Simulation summary

DFT-PBEsol run on beta-PtAl finished: bulk modulus = 203 GPa
OFR2 run on LaCoSi2 (space group Cmcm, No. 63) finished: density of states within about 0.2 eV of the Fermi level = 0.597 states/eV per atom
PBEsol+DMFT run on Fe2PtAu3Ir2 (space group Pmmm, No. 47) finished: largest lasting moment of a d shell in the paramagnet = 2.780 μB, largest instantaneous moment of a d shell = 2.943 μB
r2SCAN+SOC run on Cu3Sn (space group I4/mmm, No. 139) finished: volume = 14.0 Å³ per atom [experiment: Cu3Sn (Cmcm): volume = 14.29 Å³/atom (293 K, diffraction)]